formula & space group & case & experiment & theory & remark & result \\
\hline
Ce2NbVO8 & I-4, #82 & - & - & r2SCAN & doubtful & density of states within about 0.4 eV of the Fermi level 0.399 states/eV per atom; spin polarisation near the Fermi level 98.60 % \\
quartz (silicon dioxide) & P3221, #154 & biaxial ε_∥ = +3.6%, (0001) plane & unstrained SiO2 (P3121): volume = 12.56 Å³/atom (diffraction) & PBEsol & - & volume 13.8 Å³ per atom \\
ordered Hf0.75Zr0.25O2 & P-42m, #111 & -2% strain applied along the [001] axis & - & LDA & - & energy relative to the unstrained cell 5.108 meV/atom; uniaxial stress, positive in tension -7.478 GPa \\
ZrNbN2 & P-6m2 & +1.2% uniaxial strain along [11-20] & - & PBE & - & density of states within about 0.2 eV of the Fermi level 0.407 states/eV per atom; mean Fermi velocity 4.102 10⁵ m/s; energy relative to the unstrained cell 2.063 meV/atom; uniaxial stress, positive in tension 4.971 GPa \\
BaMoSe4 & I41/a & - & - & WC & - & theoretical smallest direct gap 0.489 eV \\
Al6C3P2 & R-3m, #166 & - & - & PBE & - & density of states within about 0.4 eV of the Fermi level 0.100 states/eV per atom \\
ordered Hf0.25Zr0.25Ti0.5Si & Pm, #6 & biaxial ε_∥ = +2.4%, (001) plane & - & SevenNet-0 (machine-learned potential) & - & energy relative to the unstrained cell 11.79 meV/atom; mean in-plane stress, positive in tension 4.734 GPa \\
ordered In0.5Ga0.25Al0.25As0.5P0.5 & Pmm2, #25 & under +3% shear between [100] and [010] & - & PBEsol+D3 & - & theoretical smallest direct gap 0.790 eV \\
IrAl3 & P-6m2, #187 & - & - & r²SCAN+rVV10 & - & volume 15.0 Å³ per atom \\
orthorhombic silicon disulfide & Ibam, #72 & biaxial ε_∥ = +2.4%, (001) plane & - & r²SCAN+D4 & - & lowest optical phonon at the zone centre (negative if imaginary) 64.95 cm⁻¹; mean electronic relative permittivity 3.670; long-wavelength refractive index (mean over directions) 1.916 \\
Al2SeS & - & sheet & - & r2SCAN & - & ionization potential 6.19 eV \\
Pb5SnSe6 & P2/m & +0.8% biaxial strain in the (010) plane & - & PET-OMat-S (machine-learned potential) & - & volume 30.0 Å³ per atom \\
LiBiNF & P3m1, #156 & - & - & rev-vdW-DF2 & - & volume 16.4 Å³ per atom \\
AlCo & R-3m, #166 & - & - & PBE & - & density of states within about 0.2 eV of the Fermi level 0.888 states/eV per atom; mean Fermi velocity 3.381 10⁵ m/s; spin polarisation near the Fermi level -40.01 %; largest spin moment on one atom 0.766 μB \\
VNbO4 & Cmmm, #65 & - & - & PBE & - & net magnetic moment 0.31 μB per atom \\
magnesium metastannate & R3c, #161 & - & - & rigid-ion Morse (force field) & without LO-TO splitting & highest zone-center phonon frequency 795 cm⁻¹ \\
ThFe2 & Fd-3m, #227 & - & - & r2SCAN & - & density of states within about 0.2 eV of the Fermi level 1.168 states/eV per atom; spin polarisation near the Fermi level -28.05 %; largest spin moment on one atom 2.528 μB \\
AuSi2N3 & Cmc21 & -1.2% biaxial strain in the (100) plane & - & HSE06@PBE & - & theoretical smallest direct gap 2.845 eV \\
wurtzite cadmium(II) sulfide & P63mc, #186 & - & band gap = 2.4 eV (295 K) & HSE06 & - & theoretical band gap 1.96 eV \\
LuCuSn & P63mc, #186 & biaxial ε_∥ = -0.8%, (10-10) plane & - & PBE+rVV10L & - & density of states within about 0.2 eV of the Fermi level 0.155 states/eV per atom \\
ordered Ga0.5Al1.5O3 & R-3, #148 & ordering with R-3 symmetry, 12% of pairs unlike & Ga0.5Al1.5O3 (alloy, R-3c): band gap = 7.88 eV (film, XPS energy-loss onset) & PBE & - & theoretical band gap 4.54 eV \\
MoSeTe & - & sheet, +2.4% uniaxial strain in its plane, at right angles to a shortest lattice vector, other dimensions held & - & PBE & - & ionization potential 5.07 eV \\
Sr3ZrTi2O9 & P4/mmm, #123 & - & - & PBE & - & volume 13.2 Å³ per atom \\
TaNbVN3 & P-6, #174 & biaxial ε_∥ = +1%, (11-20) plane & - & PET-OMat-S (machine-learned potential) & - & energy relative to the unstrained cell 3.126 meV/atom; mean in-plane stress, positive in tension 4.704 GPa \\
SnSeTe & P3m1 & - & - & PBE+D3(BJ) & - & density of states within about 0.2 eV of the Fermi level 0.450 states/eV per atom; mean Fermi velocity 5.810 10⁵ m/s \\
ZrMoN2 & R-3m, #166 & - & - & PBE & doubtful: it includes the strain energy of another functional's geometry & formation energy -0.96 eV per atom \\
Al3AsSb2 & P3m1, #156 & - & - & PBEsol0 & - & theoretical smallest direct gap 1.653 eV \\
Hf2Ta3WC6 & C2 & +2% uniaxial strain along [100] & - & PBEsol & - & theoretical band gap 0.00 eV \\
BiSbI6 & - & two-dimensional crystal, uniaxial strain of +1% parallel to the shortest primitive vector & - & LDA & - & mean electron effective mass 0.32 electron masses \\
Ta3NbC4 & Pm-3m & - & - & PBE & - & lowest optical phonon at the zone centre (negative if imaginary) 145.6 cm⁻¹ \\
GeSiN2O & Cc, #9 & - & - & GLLB-SC & - & theoretical smallest direct gap 5.949 eV \\
GaAlO3 & R-3, #148 & - & - & PET-MAD-S 1.6 (machine-learned potential) & - & volume 9.1 Å³ per atom \\